Calculated properties

CsYZnSe3 [Cmcm] by B3LYP → E_form -1.67 eV per atom
LiGaS2 [Pna21] by revPBE → E_form -1.00 eV per atom
Li2In2SiSe6 [Cc] by SCAN → E_form -0.87 eV per atom
bowieite (rhodium(III) sulfide) by revPBE → E_form -0.40 eV per atom; vs experiment: formation enthalpy = -262.47 kJ/mol (298 K)
diaspore (aluminum oxyhydroxide) [Pnma] by BLYP → E_form -2.37 eV per atom; vs experiment: formation enthalpy = -1003 kJ/mol (powder, calorimetry of the decomposition)
cobalt phosphorus trisulfide (CoPS3) [C2/m] by revTPSS (remark: it relaxed far from the starting structure) → E_form -0.24 eV per atom
rhombohedral LaAlO3 [R-3c] by r2SCAN+D3 → E_form -3.68 eV per atom; vs experiment: formation enthalpy = -1801.6 kJ/mol (perovskite, 298 K)
RbInS2 [C2/c] by DFT-HSE06 → E_form -1.08 eV per atom
pyrochlore yttrium dititanate by RPBE → E_form -3.14 eV per atom; vs experiment: formation enthalpy = -3870 kJ/mol (powder, 298.15 K, oxide melt solution calorimetry)
cubic praseodymium dihydride by PBE+D3 → E_form -0.66 eV per atom; vs experiment: formation enthalpy = -49.8 kcal/mol, or -0.72 eV/atom (from dissociation pressures)
cubic Laves phase ScIr2 by DFT-r2SCAN → E_form -0.81 eV per atom; vs experiment: formation enthalpy = -199 kJ/mol (by direct synthesis calorimetry)
Ba2BiInS5 [Cmc21] by revTPSS → E_form -1.35 eV per atom